formula; space group; method; remark; ω_max(Γ) [1/cm]; observed
monoclinic Cu2CdSiSSe3; Cm; DFT-PBEsol; without LO-TO splitting; 456; -
Ta8Pt; Fmmm; PET-MAD-S 1.6 (machine-learned potential); without LO-TO splitting; 169; -
trigonal MnNi3Zn2; P-3m1; MACE-MPA-0 (machine-learned potential); without LO-TO splitting; 233; -
Ca2AgIn; Fm-3m; DFT-r2SCAN; without LO-TO splitting; 186; -
tetragonal TaRu2In; P4/mmm; PET-MAD-S 1.6 (machine-learned potential); without LO-TO splitting; 247; -
tetragonal SrIr4Ga2Ge4; I-42m; DFT-PBEsol; without LO-TO splitting; 305; -
Mg2MnNi3; P63/mmc; PET-OMat-S (machine-learned potential); without LO-TO splitting; 330; -
rhombohedral NiAgCu2; R3m; DFT-PBEsol; without LO-TO splitting; 282; -
orthorhombic CdHg2STe2; Imm2; DFT-PBEsol; without LO-TO splitting; 235; -
tetragonal Pd3CuGa2; P4/mmm; DFT-PBEsol; without LO-TO splitting; 205; -
tetragonal V4Pd5; I4/mmm; MACE-MPA-0 (machine-learned potential); without LO-TO splitting; 231; -
Y4CuZn2Ga; R-3m; MACE-MPA-0 (machine-learned potential); without LO-TO splitting; 138; -
Pt4Cu3; I4/mmm; MEAM (force field); without LO-TO splitting; 201; -
rhombohedral InGeTe; R-3m; MACE-MPA-0+D3(BJ) (machine-learned potential); without LO-TO splitting; 244; -
tetragonal BaPbCl4; P4/mmm; optB88-vdW; without LO-TO splitting; 203; -
orthorhombic Y2ZrCo2; Immm; PET-OMat-S (machine-learned potential); without LO-TO splitting; 199; -
MoPt5; Cmmm; EAM (force field); without LO-TO splitting; 177; -
orthorhombic Ni6Cu5Al; Immm; DFT-PBEsol; without LO-TO splitting; 337; -
Au2Cu8Ge; C2/m; DFT-PBEsol; without LO-TO splitting; 240; -
triclinic HgPF6Br; P1; PET-MAD-S 1.6+D3(BJ) (machine-learned potential); without LO-TO splitting; 852; -
orthorhombic Co3Ni; Pmmn; DFT-PBEsol; without LO-TO splitting; 309; -
orthorhombic Au3CuGa2; Pmmn; DFT-PBEsol; without LO-TO splitting; 206; -
Sc3Ir2Ga4; C2/m; PET-MAD-S 1.6 (machine-learned potential); without LO-TO splitting; 268; -
triclinic BaSiTe3; P-1; MACE-MPA-0+D3(BJ) (machine-learned potential); without LO-TO splitting; 361; -
monoclinic Ni3Bi2Te2; C2/m; DFT-PBEsol; without LO-TO splitting; 199; -
monoclinic ScNb2O6; P21/c; DFT-PBEsol; without LO-TO splitting; 724; -
In4GaAs5; I-4; DFT-PBEsol; without LO-TO splitting; 240; In0.8Ga0.2As (alloy, F-43m): highest zone-centre phonon 250 cm⁻¹ (far-infrared reflectivity)
orthorhombic Ca2Pd3; Cmce; PET-OMat-S (machine-learned potential); without LO-TO splitting; 232; -
CoCu2Al3; P3m1; PET-OMat-S (machine-learned potential); without LO-TO splitting; 364; -
hexagonal LaV6Sn6; P6/mmm; SevenNet-l3i5 (machine-learned potential); without LO-TO splitting; 228; -
orthorhombic Ca2Pt2Sn; Immm; PET-MAD-S 1.6 (machine-learned potential); without LO-TO splitting; 204; -
trigonal Y3Pd2Zn; P-3m1; PET-MAD-S 1.6 (machine-learned potential); without LO-TO splitting; 167; -